Calculated properties

| formula | symmetry | case | theory | result | expt. |
|---|---|---|---|---|---|
| Cd2EuAs2 | P-3m1, No. 164 | - | DFT (r2SCAN) | volume 25.1 Å³ per atom | - |
| GaNi2Ta2 | P4/mbm, No. 127 | - | DFT (r2SCAN) | formation energy -0.26 eV per atom | - |
| K2Co2Te2Cl | Cmmm | - | r2SCAN+rVV10 | largest atomic moment 1.98 μB; magnetisation 0.00 T; lead of parallel spins over the best other order -33 meV per magnetic atom | - |
| sodium tetrachloromercurate | Imma, No. 74 | - | DFT (r2SCAN) | computed least direct gap 2.75 eV | - |
| cesium lithium tungstate | I-4, No. 82 | - | r2SCAN0 | volume 20.4 Å³ per atom | - |
| FeNa3KO5 | P-1, No. 2 | - | r2SCAN+U | net magnetic moment 0.00 μB per atom | - |
| Co2Ni2KSe4 | I-4m2, No. 119 | - | r2SCAN+rVV10 | formation energy -0.44 eV per atom | - |
| TiBiS2 | P63/mmc, No. 194 | - | DFT (r2SCAN) | net magnetic moment 0.00 μB per atom | - |
| U2Tl2O7 | C2/m, No. 12 | - | DFT (r2SCAN) | bulk modulus 50 GPa | - |
| TaLaBa2O6 | Fm-3m, No. 225 | - | DFT (r2SCAN) | density 6.97 g/cm³; energy above competing phases 24 meV/atom; cohesive energy 6.65 eV/atom | - |
| RbNiF4 | P-62m | - | r2SCAN+U | density 4.10 g/cm³; energy above competing phases 61 meV/atom | - |
| RbMnAs | P4/nmm | - | hybrid DFT (HSE06) | volume 27.7 Å³ per atom | volume = 26.02 Å³/atom (diffraction) |
| PtIr3S6 | Pc | - | DFT (r2SCAN) | shear modulus 81 GPa; Young's modulus 210 GPa | - |
| PdLaSb | P63/mmc, No. 194 | spin-paired calculation | DFT (r2SCAN) | shear modulus 34 GPa; Young's modulus 90 GPa | - |
| ZnFe2Te4O12 | I-42d | - | a learned potential, at 300 K with vibrations, on a structure that the potential relaxed and DFT didn't | volume at 300 K with vibrations by a learned potential 16.08 Å³ per atom | - |
| Mn2Ba2O5 | Pbam, No. 55 | - | r2SCAN+U+rVV10 | net magnetic moment 0.00 μB per atom | - |